First-principles data

Within DFT-PBEsol, Ba2ScAuO6 (space group Fm-3m, No. 225) is found to have a B0 of 152 GPa.
MgCo2Al3 (space group P4/mmm, No. 123) was studied in DFT (r2SCAN), where its product of resistivity and electron mean free path along the c direction equals 9.906 10⁻¹⁶ Ω m².
In the lab, BaAu2Sn2 (P4/nmm) shows a volume of 25.76 Å³/atom (273 K, diffraction). BaAu2Sn2 (space group P21/m, No. 11) was studied in PET-OMat-S (machine-learned potential), where its mean atomic volume equals 27.2 Å³/atom.
Nb3VSi2C2 (space group P3m1, No. 156) was studied in SevenNet-0 (machine-learned potential), where its lowest optical phonon frequency at Γ (imaginary shown as negative) equals 78.65 cm⁻¹.
Within DFT (r2SCAN), Ni2B (space group I4/mcm, No. 140) (+1.2% uniaxial strain along [001]) (remark: without LO-TO splitting) is found to have a highest Γ-point phonon frequency of 496 cm⁻¹.
BaSr3Hg4In4 (space group Pm, No. 6) was studied in DFT-PBEsol, where its mean atomic volume equals 28.5 Å³/atom.
Sc2MnIr2Sn (space group P-3m1, No. 164) was studied in hybrid DFT (HSE06), where its vt (polycrystal) equals 2.345 km/s and its Debye temperature (elastic) equals 302.5 K.
Within TPSS, NbPt2 (space group I4/mmm, No. 139) is found to have a density of states within about 0.2 eV of the Fermi energy of 0.489 states/eV per atom and an average Fermi velocity of 4.573 10⁵ m/s.
Within DFT (r2SCAN), Ca2Al3Ge (space group P-6m2, No. 187) is found to have a mean atomic volume of 24.2 Å³/atom.
Ta2Nb2S7Se (space group P3m1) was studied in r2SCAN+rVV10, where its heat of formation equals -1.22 eV per atom.
Ti3NbRu4 (space group Pmmm, No. 47) was studied in PET-MAD-S 1.6 (machine-learned potential) (remark: without LO-TO splitting), where its highest Γ-point phonon frequency equals 264 cm⁻¹.
Ca2SnGeS4 (space group P2/m, No. 10) (on the lattice of Ca2SnGeSe4) was studied in DFT-PBEsol (remark: without LO-TO splitting), where its highest Γ-point phonon frequency equals 229 cm⁻¹.
LiHf2Ti (space group P4/mmm, No. 123) was studied in TASK, where its density of states within about 0.2 eV of the Fermi energy equals 0.738 states/eV per atom and its average Fermi velocity equals 2.816 10⁵ m/s.
Sr2AlNbO6 (space group Fm-3m) (+0.8% uniaxial strain along [110]) was studied in DFT-PBEsol, where its strain-induced change in total energy equals 0.655 meV/atom and its uniaxial stress (+ tensile, − compressive) equals 2.233 GPa.
Within r2SCAN+rVV10, Mg3HgZn4Se8 (space group P3m1) (remark: doubtful: it includes the strain energy of another functional's geometry) is found to have a heat of formation of -0.96 eV per atom.
CsNa2BiF6 (space group R3) was studied in DFT-PBEsol (remark: without LO-TO splitting), where its highest Γ-point phonon frequency equals 411 cm⁻¹.